Simulation summary

Formula	Symmetry	Method	Atomic volume [Å³ per atom]	experimental value
rhombohedral germanium telluride	-	r²SCAN0	28.1	GeTe (Fm-3m): volume = 26.81 Å³/atom (diffraction)
hcp Zn	P63/mmc	r²SCAN+D3	13.9	volume = 15.21 Å³/atom (diffraction)
Ba4Ru3O10	Cmce	MS2	14.7	-
chromium(III) oxide (Cr₂O₃)	R-3c	BEEF-vdW	9.9	volume = 9.64 Å³/atom (298 K, diffraction)
layered LiCoO2	R-3m	GGA-PBEsol	7.9	volume = 8.04 Å³/atom (298 K, diffraction)
potassium dimolybdate (K₂Mo₂O₇)	P-1	HSEsol	15.7	volume = 15.79 Å³/atom (diffraction)
copper zinc silicon sulfide (Cu₂ZnSiS₄)	Pmn2₁	PBE0	18.3	volume = 18.26 Å³/atom (296 K, diffraction)
silver orthoperiodate (Ag₅IO₆)	R-3c	r²SCANh	13.6	volume = 13.63 Å³/atom (diffraction)